Computed values

compound, symmetry, system, experimental value, functional, remark, volume [A^3/atom]
Hf6CrOsRu4, "Immm, No. 71", -, -, PET-OMat-S (machine-learned potential), -, 17.1
Zn4SSe3, "Pmn2_1, No. 31", -, -, Stillinger-Weber (force field), -, 22.1
Ga5AlN2P4, "P3m1, No. 156", -, -, r2SCAN meta-GGA, -, 17.2
Y3GaSe2, "Immm, No. 71", -, -, DFT (PBEsol), doubtful: it relaxed to a cell whose proportions differ from the given one's by over 8%, 23.5
PbFBr, "C2/m, No. 12", -, PbFBr (P4/nmm): volume 22.10 Å³/atom (diffraction), rev-vdW-DF2, -, 27.0
Mn2Co5Pt, "P4mm, No. 99", -, -, r2SCAN meta-GGA, doubtful: it relaxed to a cell whose proportions differ from the given one's by over 8%, 12.3
LiYbRhSb, "F-43m, No. 216", -, -, HSE06 hybrid DFT, -, 17.7
GaAl3P3As, "Pm, No. 6", -, -, r2SCAN meta-GGA, -, 21.0
Sc4N2Te3, "Pnma, No. 62", +1.5% uniaxial strain along [100], -, HSE06 hybrid DFT, -, 22.7
Ti2MoRh, "Fm-3m, No. 225", -, -, DFT (PBEsol), -, 14.6
AsSe2, "C2/m, No. 12", at 2 GPa, -, vdW-DF2, -, 27.0
Hf2Ti2In, "Pmmm, No. 47", -1% biaxial strain in the (001) plane, -, r2SCAN meta-GGA, -, 19.9